First-principles data

Within GGA-PBEsol, MoPt [Pmma] (+3% biaxial strain in the (001) plane) is found to have a mean atomic volume of 15 Å³/atom. Ti5C3P2 [R-3m] was studied in HSE06 hybrid DFT, where its mean atomic volume equals 12 Å³/atom. Sr4In2Zn6Sn3Ge5 [Fmm2] was studied in PET-MAD-S 1.6 (machine-learned potential), where its mean atomic volume equals 23 Å³/atom. MgScCuZn [P4$_{2}$/mmc] was studied in PET-MAD-S 1.6 (machine-learned potential), where its mean atomic volume equals 17 Å³/atom. Hf$_{2}$VS$_{2}$Se$_{4}$ [Cm] ((001) plane strained biaxially by +2%) was studied in rev-vdW-DF2, where its mean atomic volume equals 23 Å³/atom. PbPtN [P4$_{2}$/mmc] was studied in LAK, where its mean atomic volume equals 21 Å³/atom. Sc$_{5}$SeS$_{4}$ [Immm] (uniaxial [100] strain of -0.5%) was studied in PET-OMAD-S (machine-learned potential), where its mean atomic volume equals 18 Å³/atom. Within GGA-PBEsol, RbCrVCl$_{6}$ [P$\bar{3}$1c] ((0001) plane strained biaxially by +1%) is found to have a mean atomic volume of 27 Å³/atom. Within LDA+U, LiBiO2 [P63/mmc] is found to have a mean atomic volume of 16 Å³/atom. In the lab, LiBiO2 (Ibam) shows a volume of 14.51 Å³/atom (diffraction). BeHgGe$_{2}$P$_{4}$ [Ama2] was studied in GGA-PBEsol, where its mean atomic volume equals 20 Å³/atom. Ga$_{2}$TaPO$_{8}$ [Cmmm] (pressure: 6 GPa) was studied in r2SCAN meta-GGA, where its mean atomic volume equals 9 Å³/atom. GaBSb2 [P-4m2] was studied in GGA-PBEsol, where its mean atomic volume equals 23 Å³/atom. Within SevenNet-0 (machine-learned potential), CaBePH [P3m1] is found to have a mean atomic volume of 14 Å³/atom. Within r2SCAN meta-GGA, Zr$_{6}$N [P$\bar{3}$1m] (uniaxial [11$\bar{2}$0] strain of +1%) is found to have a mean atomic volume of 21 Å³/atom. In2GeS4 [I-4m2] was studied in PET-OMat-S (machine-learned potential), where its mean atomic volume equals 22 Å³/atom. Within r²SCAN+SOC, Ti$_{3}$MoPb$_{2}$ [Cmmm] is found to have a mean atomic volume of 18 Å³/atom. RuIrCo [P3m1] was studied in GGA-PBEsol, where its mean atomic volume equals 13 Å³/atom. Sr$_{2}$CuZn$_{2}$Sb$_{3}$ [P6$_{3}$/mmc] (pressure: 2 GPa) was studied in MACE-MPA-0+D3(BJ) (machine-learned potential), where its mean atomic volume equals 25 Å³/atom. Zr$_{2}$Si$_{3}$Ge [Amm2] was studied in r2SCAN meta-GGA, where its mean atomic volume equals 17 Å³/atom. Within mBEEF, ZrIr$_{2}$Co [P4/mmm] ((100) plane strained biaxially by -3.6%) is found to have a mean atomic volume of 14 Å³/atom. Within GGA-PBEsol, AlBiO$_{3}$ [C2/m] ((001) plane strained biaxially by +2%) is found to have a mean atomic volume of 12 Å³/atom. TlCrO$_{2}$Cl$_{2}$ [Pmm2] (AFM, alternating (001) planes) was studied in r²SCAN+rVV10, where its mean atomic volume equals 18 Å³/atom. scheelite-type ZrSiO$_{4}$ (pressure: 4 GPa) was studied in CHGNet 0.3.0 (machine-learned potential), where its mean atomic volume equals 10 Å³/atom. Experiment gives ZrSiO4 (I41/a) at ambient pressure a volume of 9.81 Å³/atom (diffraction). Within GGA-PBEsol, ZrRuSi [P$\bar{6}$2m] is found to have a mean atomic volume of 16 Å³/atom. Experiment gives it a volume of 15.78 Å³/atom (diffraction).